First-principles data

Q: What does GLLB-SC give for Sr2OCl2 (Cmmm) (6 GPa) (remark: doubtful)?
A: The harmonic mean of the directional hole effective masses is 2.438 m_0.

Q: What does GLLB-SC give for a two-dimensional (2D) nanosheet of lead(II) telluride?
A: The harmonic mean of the directional hole effective masses is 0.474 m_0.

Q: What does DFT (PBE) give for vacancy-ordered double perovskite caesium hexachloroplumbate(IV) (+0.75% strain applied along the [111] axis) (remark: doubtful)?
A: The harmonic mean of the directional hole effective masses is 2.136 m_0.

Q: What does DFT (PBE) give for antifluorite dilithium telluride (1 GPa)?
A: The harmonic mean of the directional hole effective masses is 0.457 m_0.

Task: estimate the DFT (PBEsol) result for ordered In0.8Ga0.2P0.8As0.2 (Cm) (biaxial ε_∥ = +2%, (001) plane).
Answer: harmonic mean of the directional hole effective masses 0.082 m_0, strain energy E_s 5.866 meV per atom and mean in-plane stress σ_∥ (positive = tensile) 1.888 GPa

In the lab, unstrained NaMnBi (P4/nmm) shows an ordered moment of 4.5 μB (for Mn, give or take 0.1, at 16 K, by neutron diffraction).
Q: What does DFT-LDA give for NaMnBi (P4/nmm) (+1.5% biaxial strain in the (110) plane, other dimensions held)?
A: The harmonic mean of the directional hole effective masses is 0.231 m_0 and the largest local magnetic moment (spin contribution) is 3.748 μB.

Task: estimate the DFT (PBEsol) result for a two-dimensional (2D) nanosheet of ordered WS1.5Se0.5 (+4% in-plane biaxial strain).
Answer: harmonic mean of the directional hole effective masses 1.508 m_0, strain energy E_s 46.91 meV per atom and average in-plane stress (tensile positive) 6.050 N/m

Task: estimate the DFT (PBE) result for BaFe2HfO6 (R3) (+2% biaxial strain in the (10-10) plane) (remark: doubtful).
Answer: harmonic mean of the directional hole effective masses 1.540 m_0